formula & space group & system & method & remark & maximum zone-center phonon frequency (no LO-TO splitting) [cm⁻¹] & expt. \\
\hline
PtIrSi₂ & Pmm2, no. 25 & - & GGA-PBE & without LO-TO splitting & 375 & - \\
AlBNAs & P-6m2, no. 187 & - & PET-MAD-S 1.6+D3(BJ) (machine-learned potential) & without LO-TO splitting & 952 & - \\
CSi₃ & P-4m2, no. 115 & at 9 GPa & PET-OMAD-S (machine-learned potential) & without LO-TO splitting & 724 & - \\
Sn₃Zr₃N₈ & R3, no. 146 & - & PET-OMat-S (machine-learned potential) & without LO-TO splitting & 741 & - \\
trigonal Te & P3121 & +3% uniaxial strain along [1-100], other dimensions held & PBE+D3(BJ) & without LO-TO splitting & 129 & unstrained Te (P3221): highest zone-centre phonon = 141 cm⁻¹ (Raman at room temperature) \\
MoTiN₂ & P-3m1, no. 164 & - & RPBE & without LO-TO splitting & 575 & - \\
ordered Ga₀.₅Al₀.₅N & P3m1, no. 156 & +1% uniaxial strain along [11-20] & GGA-PBEsol & without LO-TO splitting & 697 & - \\
3R-InCuO₂ & - & -1% biaxial strain in the (10-10) plane & PET-OMat-S (machine-learned potential) & without LO-TO splitting & 645 & unstrained InCuO2 (3-layer polytype, R-3m): highest zone-centre phonon = 678 cm⁻¹ (powder, Raman) \\